Computed values

| Crystal | Space group | Case | Method | Remark | net magnetic moment μ [μ_B/atom] | experimental value |
|---|---|---|---|---|---|---|
| NiPdCl6 | R-3, #148 | - | PBEsol+SOC | not the ground state | 0.25 | - |
| InFe2MoN | P4/mmm, #123 | - | r2SCAN | - | 0.82 | - |
| Ni2PtCo | P4/mmm, #123 | - | PBEsol | - | 0.91 | - |
| Mo2Ru3Ni | P-6m2 | +6.75% shear strain between [11-20] and [1-100] | GAM | - | 0.14 | - |
| MnFe3Ni2Ge2 | Fmmm | - | HSE06 | - | 1.67 | - |
| W3Mn | Cmmm | - | r²SCAN-L | - | 0.43 | - |
| Cu3MnAu8 | C2/m, #12 | - | HISS | - | 0.40 | - |
| V2TiWS8 | Pmm2 | - | HISS | - | 0.17 | - |
| AlB2-type MnB2 | P6/mmm, #191 | -0.75% uniaxial strain along [1-100] | EV93 | - | 0.00 | unstrained MnB2 (P6/mmm): saturation moment per atom 0.19 μB (per Mn atom, corrected for Mn3B4 impurity) |
| Heusler NbCo2Al | Fm-3m | +4.5% shear strain between [001] and [110] | HSE06 | - | 0.52 | unstrained NbCo2Al (L2_1, Fm-3m): saturation moment per atom 0.338 μB |
| PtFe | Pmma, #51 | - | PBEsol | - | 0.00 | PtFe (P4/mmm): saturation moment per atom 1.7 μB (magnetization) |
| MnSr2O2Cl2 | I4/mmm, #139 | - | PBEsol+SOC | - | 0.66 | - |
| CdRu2Hf | P4/mmm, #123 | - | mBEEF | - | 0.19 | - |
| Heusler GaNi2Ta | - | on the lattice of HfNi2Ga | PBEsol | - | 0.00 | - |
| PdCo4Fe | P3m1, #156 | - | PBEsol+SOC | - | 1.56 | - |
| MnPdO2 | R-3m, #166 | - | LAK | - | 0.97 | - |
| MnRb2Cl4Br2 | I4/mmm, #139 | - | RS-DDH | - | 0.33 | - |
| NiBa3O4 | R-3c, #167 | +2.4% uniaxial strain along [11-20], other dimensions held | r2SCAN | - | 0.25 | - |
| TlRuBa2O6 | Fm-3m, #225 | on the lattice of Ba2RuAlO6 | HSE06 | - | 0.30 | - |
| MnF3 | Pm-3m, #221 | - | TM | - | 1.00 | - |
| FePtCa2N | P4/mmm, #123 | - | LDA | - | 0.30 | - |
| ZnPd2Ni | Fm-3m, #225 | - | r²SCAN+SOC | - | 0.21 | - |
| Fe5Ga | C2/m | +2.4% uniaxial strain along [010] | HSE06 | - | 2.34 | - |
| Y6Co4NiPd | I4/mmm | - | r2SCAN | - | 0.19 | - |